Calculated properties

When olivine-type Mg2GeS4 is calculated with DFT-HSE06, the calculated band gap Eg is 3.48 eV. When orthorhombic Bi1 La2 O2 [Ibam, no. 72] is calculated with r2SCAN+rVV10, the calculated band gap Eg is 0.15 eV. We ran DFT-PBEsol on tetragonal H1 Mo3 V2 [I-4m2, no. 119] and found that its calculated band gap Eg is 0.00 eV. When RhIr3S6 [P-1] is calculated with DFT-HSE06, the calculated band gap Eg is 1.49 eV. We ran DFT-r2SCAN on rhombohedral B2 Ca1 Hf1 O6 [R-3, no. 148] and found that its calculated band gap Eg is 5.69 eV. When orthorhombic Ge2 O6 Pd1 [Pnnm, no. 58] is calculated with DFT-HSE06, the calculated band gap Eg is 2.54 eV. We ran DFT-HSE06 on MgBe3S4 [I-42m] and found that its calculated band gap Eg is 4.08 eV. When Be1 Ge1 N2 (Pmc21) is measured, the band gap is 4.9 eV (powder, diffuse reflectance). When orthorhombic Be1 Ge1 N2 [Pmc21, no. 26] is calculated with HSEsol, the calculated band gap Eg is 4.95 eV.